Calculated properties

- Cu1 La1 O1 Te1 (space group P4/nmm): r2SCAN cell length a 4.178 Å, c-axis lattice parameter 9.376 Å; vs observed: a = 4.178 Å (single crystal, 153 K, single-crystal X-ray diffraction)
- Bi5 Cs1 Ti3 (space group P6/mmm): optB88-vdW modulus of elasticity in shear (isotropic) 16.1 GPa, E_iso 40.7 GPa, Poisson coefficient ν in the isotropic approximation 0.267, C11 81.8 GPa, C12 36.0 GPa, C13 14.6 GPa